Simulation summary

Crystal & Symmetry & Method & Volume per atom [Å3/atom] & experimental value \\
\hline
HfNF & Pmmn, No. 59 & r2SCAN+rVV10 & 12.9 & - \\
Ag2FeGaS4 & I-4 & r2SCAN+rVV10 & 21.0 & - \\
Ba3GeBr2 & P-3m1, No. 164 & r2SCAN+rVV10 & 33.6 & - \\
Rh2IrZnAl2 & P-3m1, No. 164 & DFT-r2SCAN & 13.3 & - \\
silver tantalate (AgTaO3) & F-43m, No. 216 & DFT-r2SCAN & 14.1 & AgTaO3 (R3c): volume = 12.10 Å³/atom (diffraction) \\
rubidium niobate (RbNbO3) & Pbcm, No. 57 & DFT-r2SCAN & 18.4 & RbNbO3 (P-1): volume = 17.27 Å³/atom (diffraction) \\
ZrSCl & Pmmn, No. 59 & r2SCAN+rVV10 & 22.4 & - \\
zinc silicon nitride (ZnSiN2) & I-42d, No. 122 & r2SCAN+rVV10 & 10.2 & - \\